Calculated properties

According to DFT (PBEsol), SrAcPt2Sb2 (P-3m1) has an electrical resistivity of a square nanowire 8 nm wide at 300 K of 34.3 micro-ohm cm.
According to r2SCAN meta-GGA, CaY5P4 (P-3m1) has a computed bandgap of 0.00 eV.
According to r2SCAN meta-GGA, TmPt2B (P6_222) has an average volume per atom of 15.8 Å³/atom.
At the r2SCAN meta-GGA level, CdZn(CO3)2 (P-1) (temperature: 300) shows a lattice contribution to the thermal conductivity at 300 K, maximized over direction (Boltzmann equation, r2SCAN functional) of 2.45 W/m·K, a r2SCAN-BTE orientationally averaged lattice thermal conductivity at 300 K in the isotopically pure limit of 2.21 W/m·K, a four-phonon contribution to the total scattering rate of heat-carrying phonons at 300 K (BTE, r2SCAN) of 12 % and a r2SCAN BTE mean free path Λ50 at 50% thermal conductivity accumulation at 300 K of 17.9 nm.
According to r2SCAN meta-GGA, mercury(II) hydroxide fluoride (P2_12_12_1) has a computed bandgap of 1.72 eV.
According to r2SCAN, of the electrons alone, at long wavelengths, Na5(HPO4)(PO4) (Cm) has an optical index n of 1.479 and a n_max − n_min of 0.025.
According to r2SCAN meta-GGA, Pd2GaAl (P4/mmm) has a formation energy per atom of -0.72 eV/atom.
According to HSE06 hybrid DFT, NaAuTe (Cmcm) has an average volume per atom of 30.8 Å³/atom. When NaAuTe (P63/mmc) is measured, the volume is 25.54 Å³/atom (diffraction).